DFT results

When Pb3O2(SeO3) [Cmc2_1] is calculated with PBE, the mean atomic volume is 22.2 Å³ per atom.
We ran r2SCAN+U on IrVO4 [Cmcm] and found that its mean atomic volume is 12.3 Å³ per atom.
When HfTaNbO7 [P1] (non-spin-polarized) is calculated with r2SCAN+rVV10, the mean atomic volume is 10.1 Å³ per atom.
We ran PBE on IrS2 [Pa-3] and found that its mean atomic volume is 15.8 Å³ per atom. Measurements on IrS2 (Pnma) find a volume of 16.54 Å³/atom (diffraction).
We ran r2SCAN+U on CsFeO2 [P6_3mc] and found that its mean atomic volume is 20.2 Å³ per atom.
We ran r2SCAN+U on Fe4O5 [I4/m] and found that its mean atomic volume is 10.3 Å³ per atom. In experiments on Fe4O5 (Cmcm), the volume is 9.94 Å³/atom (diffraction).
We ran rev-vdW-DF2 on Li2ThSe3 [R-3] and found that its mean atomic volume is 23.9 Å³ per atom.
When Zr2PTe2 [R-3m] is calculated with PBE, the mean atomic volume is 26.1 Å³ per atom.